SevenNet-l3i5 (machine-learned potential) gives Y2O3 (Pbcn) (at 10 GPa) a mean atomic volume of 14 Å3/atom. When Y2O3 (Ia-3) at ambient pressure is measured, the volume is 14.90 Å³/atom (295 K, diffraction).